MgRh2Si (space group Fm-3m)
functional: rSCAN
cell volume per atom: 13 Å³ per atom

Sn3Ge11 (space group R3m)
functional: DFT (r2SCAN)
remark: metallic, and in good metals electrons carry most of the heat; the lattice part leaves out scattering by electrons, so may be too high
lowest q = 0 optical phonon frequency ν_opt (minus sign if imaginary): 32.05 cm^-1
orientation-averaged phonon thermal conductivity at 300 K: 22.16 W m-1 K-1
κL perpendicular to c at 300 K: 24.69 W m-1 K-1
κph ∥ c at 300 K: 17.08 W m-1 K-1
isotopically pure lattice thermal conductivity κ_pure at 300 K, averaged over x, y and z: 24.33 W m-1 K-1

AlB4N5 (space group I-4m2, #119), (001)-plane biaxial strain: -2.25%, cell clamped out of plane
functional: DFT (r2SCAN)
lowest q = 0 optical phonon frequency ν_opt (minus sign if imaginary): 250.8 cm^-1
relative permittivity εr (electronic contribution, averaged over directions): 4.502
directionally averaged long-wavelength refractive index: 2.122
ne − no: 0.026

Ti8Ni2AgPd (space group I4/mmm)
functional: HSE03
near-Fermi-level density of states (DOS, window half-width ≈ 0.4 eV): 0.564 states/eV per atom

Zn4BeSe3Te2 (space group Imm2, #44)
functional: DFT (r2SCAN)
remark: without LO-TO splitting
highest Γ-point phonon frequency: 481 cm^-1

SnNa2MgS4 (space group I-4, #82)
functional: PET-OMat-S (machine-learned potential)
compression modulus: 29 GPa

Ta2SrS5O (space group Cm, #8), ε_[001] = +1%, uniaxial
functional: DFT (r2SCAN)
computed direct gap Eg,dir: 1.607 eV

ZnBaGe (space group P63/mmc, #194)
functional: PET-MAD-S 1.6 (machine-learned potential)
cell volume per atom: 27 Å³ per atom
experimental value: volume 27.68 Å³/atom (diffraction)